First-principles data

YbCl2 (space group Pbca, #61) was studied in r2SCAN, corrected for spin-orbit coupling, where its formation energy equals -2.6 eV per atom. In the lab, it shows a formation enthalpy of -191.1 kcal/mol (298 K). Within HSE06+D3, rocksalt EuS (space group Fm-3m, #225) is found to have a formation energy of -2.5 eV per atom. In the lab, it shows a formation enthalpy of -106.7 kcal/mol (298 K). Within r2SCAN-L, zincblende CuBr is found to have a formation energy of -0.3 eV per atom. In the lab, it shows a formation enthalpy of -25 kcal/mol (298 K). AlInP2 (space group I-42d, #122) was studied in GGA-PBE, where its formation energy equals -0.4 eV per atom. Within HSE, ZnCo2O4 (space group Fd-3m) is found to have a formation energy of -1.5 eV per atom. karrooite (MgTi2O5) (space group Cmcm) was studied in MS2, where its formation energy equals -3.1 eV per atom. As measured, it has a formation enthalpy of -2509.3 kJ/mol (298 K, solution calorimetry). Nb2Cs3AsSe11 (space group Cc, #9) was studied in AM05, where its formation energy equals -0.8 eV per atom. Within PBE+D3, GaP is found to have a formation energy of -0.4 eV per atom. As measured, it has a formation enthalpy of -100.4 kJ/mol (zincblende, 298.15 K). Cr2HgSe4 (space group Fd-3m, #227) was studied in PBE+D3 (remark: D3 may have made this false), where its formation energy equals -0.5 eV per atom. CuAl2-type Fe2B was studied in PET-OMATPES (a learned potential that was trained on r2SCAN), at its own relaxed structure and not DFT's, where its formation energy equals -0.2 eV per atom. Experiment gives it a formation enthalpy of -17 kcal/mol (298 K). Within r2SCAN+D4, Cd3As2 (space group I41/acd) is found to have a formation energy of -0.2 eV per atom. Measurements on it find a formation enthalpy of -56.01 kJ/mol, or -0.1161 eV/atom (emf of a molten-salt cell). Within optB88-vdW, Cu3SbSe4 (space group I-42m, #121) is found to have a formation energy of -0.2 eV per atom. When it is measured, the formation enthalpy is -178 kJ/mol (at 298 K, by electromotive force measurements). Within r2SCAN+D3, monazite NdPO4 is found to have a formation energy of -3.3 eV per atom. Experiment gives NdPO4 (P21/c) a formation enthalpy of -1965 kJ/mol (monazite, powder, 298.15 K, high temperature drop solution calorimetry). Within r²SCAN, YB4 (space group P4/mbm) is found to have a formation energy of -0.7 eV per atom. Experimentally, it has a formation enthalpy of -261.7 kJ/mol, or -0.5425 eV/atom (UB4 type, 298 K, reaction calorimetry with Pt). Hg3AsS4Cl (space group P63mc, #186) was studied in r2SCAN+D4, where its formation energy equals -0.3 eV per atom. Within rVV10, β-Ga2Se3 (space group Cc, #9) is found to have a formation energy of -0.6 eV per atom. Experimentally, Ga2Se3 (phase not stated) has a formation enthalpy of -406 kJ/mol, or -0.841 eV/atom (298 K, emf cell).